First-principles data

r2SCAN meta-GGA run on Zn₂KRbAs₂ [No. 164] finished: directional harmonic mean hole mass ⟨1/mh*⟩⁻¹ = 0.132 m_e
DD-RSH-CAM run on BCl [No. 137] finished: calculated minimum direct band gap = 6.324 eV
vdW-DF3-opt1 run on HgZn2S2Se [Cm] finished: calculated VBM–CBM gap = 0.00 eV
GGA-PBEsol run on ordered LuW₀.₅Mo₀.₅ [No. 99], on the lattice of Sc2WMo finished: phonon-limited in-plane resistivity ρab at 300 K = 18.68 μΩ-cm, phonon contribution to the c-axis resistivity at 300 K = 28.28 μΩ-cm, electron-phonon interaction constant lambda = 0.380, mean free path of electrons at 300 K = 6.239 nm
vdW-DF2 run on quartz-type aluminum arsenate finished: atomic volume = 14.5 Å³ per atom; vs experiment: volume = 13.63 Å³/atom (293 K, diffraction)
HISS run on Fe₂Ni₃Co [No. 10] (remark: doubtful: it relaxed to a cell whose proportions differ from the given one's by over 8%) finished: atomic volume = 11.9 Å³ per atom
DFT-LDA run on Bi₂Sr₃Se₆ [No. 166] finished: CBM effective mass = 0.22 m_e
GGA-PBEsol run on Cu₃Ni₃Ru₃NbTa₂ [No. 2] finished: E_form = -0.21 eV/atom